With PET-OMat-S (machine-learned potential), we obtain for orthorhombic ordered Ga0.6Al0.4As0.2Sb0.8 (space group Imm2) (applied [100]–[001] shear of +2.25%) an energy relative to the unstrained structure of 1.722 meV atom⁻¹ and a shear stress component of 0.852 GPa.
With DFT-r2SCAN, we obtain for hexagonal Nb3Se4 (space group P63/m) (cell parameters taken from Nb3Te4) a D(E) averaged from about 0.4 eV below to about 0.4 eV above E_F of 0.614 states/eV per atom, a Hill shear modulus of 16.31 GPa, a Hill-averaged Young's modulus of 33.97 GPa, a c11 of 17.01 GPa, a c12 of 1.02 GPa and a c13 of 6.27 GPa.
Calculations on tetragonal YAlGa2N4 (space group I-4) (+0.8% strain applied along the [001] axis) with DFT-PBEsol yield a directional harmonic mean hole mass ⟨1/m_h*⟩⁻¹ of 1.762 mₑ, an energy relative to the unstrained structure of 0.176 meV atom⁻¹ and a longitudinal stress in uniaxial tension (+) or compression (−) of 0.606 GPa.
Calculations on rock-salt LaP (space group Fm-3m) (+3.6% shear strain between [110] and [001]) with DFT-PBEsol yield a mean nearest-neighbour distance of 2.989 Å, a smallest first-neighbour distance of phosphorus of 2.989 Å and a longest P bond length in the first coordination shell of 2.989 Å.
With SevenNet-l3i5 (machine-learned potential), we obtain for Heusler Co2FeIn a mean atomic volume of 13.4 Å^3/atom. In the lab, Co2FeIn (Fm-3m) shows a volume of 11.67 Å³/atom (diffraction).
With r2SCAN+D3(BJ), we obtain for monoclinic ordered MoSe0.75Te1.25 (space group Pm) a smallest first-neighbour distance of selenium of 2.519 Å and a longest Se bond length in the first coordination shell of 2.682 Å.
Calculations on tetragonal Pb2SnSe2Te (space group I4mm) (uniaxially strained by -2.25% along [100], zero transverse strain) with DFT-PBE yield an energy relative to the unstrained structure of 3.854 meV atom⁻¹ and a longitudinal stress in uniaxial tension (+) or compression (−) of -1.773 GPa.
With DFT-PBE, we obtain for NbWCo6 (space group P-6m2) (spins alternating (0001) planes) a magnetic moment of 0.00 Bohr magnetons per atom.
Calculations on TiSi3C4 (space group P-4m2) (-1.2% uniaxial strain along [001]) with DFT-PBEsol yield an average transverse strain of 0.361 %.
With PET-MAD-S 1.6 (machine-learned potential), we obtain for orthorhombic In3P2As (space group C222) (+0.5% strain applied along the [010] axis) a mean atomic volume of 26.6 Å^3/atom.
With DFT-PBE, we obtain for tetragonal ordered Ca0.5Sr0.5ZrO3 (space group P4/mmm) (remark: doubtful) a directional harmonic mean hole mass ⟨1/m_h*⟩⁻¹ of 1.291 mₑ.
Calculations on Ba3Ti2SnO9 (space group Amm2) (+2.4% uniaxial strain along [001]) with DFT-PBE yield an effective mass of electrons of 2.73 mₑ.
Calculations on hexagonal ordered Pt2Ge0.5Si0.5 (space group P-6m2) with DFT-PBE yield a D(E) averaged from about 0.2 eV below to about 0.2 eV above E_F of 0.455 states/eV per atom.
With CHGNet 0.3.0+D3(BJ) (machine-learned potential), we obtain for Ta2O5 (space group Cmmm) (started as P2/m) a mean atomic volume of 14.0 Å^3/atom. As measured, Ta2O5 (Pmmm) has a volume of 12.73 Å³/atom (diffraction).
Calculations on orthorhombic Y2In3N5 (space group Immm) (cell parameters taken from Y2Sc3N5) with DFT-r2SCAN yield a calculated minimum vertical band gap of 1.089 eV.
With PET-MAD-S 1.6 (machine-learned potential), we obtain for orthorhombic AuAg9In2 (space group Cmmm) a K_0 of 81 GPa.
With DFT-PBE, we obtain for orthorhombic Au4PbGeP4 (space group Amm2) a unit-cell edge length a of 11.22 Å, a b of 3.254 Å, a cell parameter along the c axis of 11.46 Å, a theoretical density of 9.457 g/cm³, a mean nearest-neighbour distance of 2.378 Å and a smallest first-neighbour distance of phosphorus of 2.203 Å.
With PET-OMAD-S (machine-learned potential), we obtain for hexagonal ordered Zr2In0.5Al0.5N (space group P-6m2) a Hill shear modulus of 80.35 GPa, a Hill-averaged Young's modulus of 200.1 GPa, a c11 of 233.6 GPa, a c12 of 78.00 GPa, a c13 of 81.23 GPa and a c33 of 230.6 GPa.
Calculations on monoclinic LiCaHSiO4 (space group P21) with MACE-MPA-0+D3(BJ) (machine-learned potential) yield a mean atomic volume of 10.8 Å^3/atom.
With DFT (LDA), we obtain for tetragonal NiAgCu2 (space group P4/mmm) (remark: doubtful) a D(E) averaged from about 0.2 eV below to about 0.2 eV above E_F of 0.533 states/eV per atom and an average Fermi velocity of 4.914 10⁵ m/s.
Calculations on cubic Ag3Zn (space group Pm-3m) with BLYP yield an average Fermi velocity of 11.16 10⁵ m/s.
Calculations on hexagonal MoPI (space group P-6m2) (pressurized to 2 GPa) with rev-vdW-DF2 yield a mean atomic volume of 20.0 Å^3/atom.
With DFT (LDA), we obtain for hexagonal PdPtAu2 (space group P-6m2) a mean atomic volume of 15.6 Å^3/atom.
With revPBE, we obtain for rhombohedral BaBeTe2 (space group R-3m) an effective mass of electrons of 0.33 mₑ.